Calculations on ordered Mg0.5Zn0.5Te [P-4m2] ((001) plane strained biaxially by +2%) with HSE06@PBE yield a calculated minimum direct band gap of 2.240 eV.

Calculations on ordered Ga0.5Al0.5N [Pmc21] with HSE06@PBE yield a calculated bandgap energy of 4.13 eV.

With GGA-PBE, we obtain for In2GaAlN4 [Ama2] an energy relative to the I-4 ordering of 27.52 meV per atom.

Calculations on a 2D sheet of tin(II) selenide with GGA-PBE (remark: doubtful) yield an IP of 5.37 eV.

With LAK, we obtain for Ag5NiSn2 [Pmm2] a ΔHf of 0.16 eV per atom.

Calculations on Pb2ScNbO6 [Amm2] (+1.5% uniaxial strain along [100], other dimensions held) with BLYP yield a calculated minimum direct band gap of 2.811 eV. When unstrained Pb2ScNbO6 (alloy, Pm-3m) is measured, the band gap is 3.2 eV (optical absorption edge).

Calculations on Ge4SiC3 [Pmm2] with GGA-PBE yield a density of states N(E) averaged over approximately EF ± 0.2 eV of 0.147 states/eV per atom.

Calculations on ordered GaP0.5As0.5 [Pmn21] ((001) plane strained biaxially by -1%) with GGA-PBEsol yield a calculated bandgap energy of 1.08 eV. In experiments on unstrained GaP0.5As0.5 (alloy, F-43m), the band gap is 2.05 eV.

Calculations on ordered Mg0.5Zn0.5Se [P3m1] (P3m1 ordered phase, 38% dissimilar pairs) with PET-MAD-S 1.6+D3(BJ) (machine-learned potential) yield a ΔHf of -1.15 eV per atom.

With GGA-PBE, we obtain for BiCd2 [P63/mmc] a density of states N(E) averaged over approximately EF ± 0.2 eV of 0.465 states/eV per atom.

Calculations on O6SnSr2Zr [I4/m] ((100) plane strained biaxially by -2.4%) with GGA-PBEsol yield an average of the two in-plane principal stresses (tension taken as positive) of -8.311 GPa.

Calculations on ordered Ga0.5In0.5As0.5Sb0.5 [P3m1] with PET-OMAD-S (machine-learned potential) yield a cell volume per atom of 28.4 A^3/atom.

With GGA-PBE, we obtain for CsCl-type CeMg (remark: doubtful) a density of states N(E) averaged over approximately EF ± 0.2 eV of 3.382 states/eV per atom, a near-EF spin polarization of 62.73 % and an elastic tensor component C11 of 30.19 GPa.

Calculations on Ba2NbZrO6 [P4/mmm] with LAK yield a density of states N(E) averaged over approximately EF ± 0.2 eV of 0.250 states/eV per atom.

Calculations on ordered In0.5GaAl0.5O3 [Cm] ((100) plane strained biaxially by +1%) with PBE0@PBE yield a calculated bandgap energy of 4.45 eV.

With GGA-PBE, we obtain for CaHCl [P63/mmc] (remark: without LO-TO splitting) a maximum zone-center phonon frequency (no LO-TO splitting) of 1036 1/cm.

With GGA-PBEsol, we obtain for HfZrO4 [P-4m2] (remark: doubtful: it includes the strain energy of another functional's geometry) a ΔHf of -3.52 eV per atom.

Calculations on Ga2Ni2ScTa [Pmc21] with MACE-MPA-0 (machine-learned potential) yield a ΔHf of -0.48 eV per atom.

Calculations on Al2AsGaP2 [Imm2] with r2SCAN meta-GGA yield a cell volume per atom of 21.2 A^3/atom.

With MACE-MPA-0 (machine-learned potential), we obtain for MgNb2O6 [P42/mnm] (-1.5% biaxial strain in the (001) plane) a cell volume per atom of 11.7 A^3/atom. Experimentally, unstrained MgNb2O6 (Pbcn) has a volume of 11.31 Å³/atom (diffraction).

With HSEsol, we obtain for gallium(III) nitride a calculated minimum direct band gap of 2.922 eV. Experiment gives GaN (P63mc) a band gap of 3.44 eV (direct).

With GGA-PBE, we obtain for ordered Mg0.5Hg0.5S [R3m] a calculated density of 4.805 g/cm^3, an average distance from each atom to its closest neighbor of 2.501 angstrom, a lattice constant a of 4.146 angstrom and an average Hg-site bond length (4 nearest neighbors) of 2.580 angstrom.

Calculations on α-tin(II) diphosphate with revPBE (remark: doubtful: it includes the strain energy of another functional's geometry) yield a ΔHf of -1.77 eV per atom.

Calculations on BLiSe2 [P3m1] ((0001) plane strained biaxially by +1.5%) with revPBE+D3(BJ) yield a wavenumber of the lowest-lying optical phonon at the Brillouin zone centre (negative if imaginary) of 44.80 1/cm.

Calculations on Ni3Ru7 [Amm2] with GGA-PBE yield a density of states N(E) averaged over approximately EF ± 0.2 eV of 1.171 states/eV per atom.

Calculations on FeSn2 [Fmmm] (+1% uniaxial strain along [001]) with GGA-PBE yield a largest Sn–ligand distance in the first coordination shell of 3.474 angstrom and a mean strain normal to the load axis of -0.192 %.

With rVV10, we obtain for O6Pb2SnTi [P4mm] (+2% [110] uniaxial strain, lateral dimensions fixed) a calculated bandgap energy of 1.01 eV.

Calculations on Cu2CdSiO4 [P-3m1] with LDA+U yield a density of states N(E) averaged over approximately EF ± 0.2 eV of 0.351 states/eV per atom.

With r2SCAN meta-GGA, we obtain for CMoNNb [R3m] a density of states N(E) averaged over approximately EF ± 0.2 eV of 0.372 states/eV per atom and a mean Fermi velocity ⟨vF⟩ of 5.382 10⁵ m/s.

With PET-MAD-S 1.6+D3(BJ) (machine-learned potential), we obtain for ordered InP0.8Sb0.1As0.1 [Pm] (remark: without LO-TO splitting) a maximum zone-center phonon frequency (no LO-TO splitting) of 337 1/cm.

With GGA-PBEsol, we obtain for Ba2YNbO6 [Fm-3m] (-3% uniaxial strain along [111]) (remark: without LO-TO splitting) a maximum zone-center phonon frequency (no LO-TO splitting) of 817 1/cm. Experiment gives unstrained Ba2YNbO6 (Fm-3m) a highest zone-centre phonon of 806 cm⁻¹ (powder, Raman).

With CHGNet 0.3.0+D3(BJ) (machine-learned potential), we obtain for Zn8S2Se3Te3 [Pm] (-4.5% biaxial strain in the (001) plane) a total energy per atom referenced to zero strain of 21.00 meV per atom and an average of the two in-plane principal stresses (tension taken as positive) of -3.055 GPa.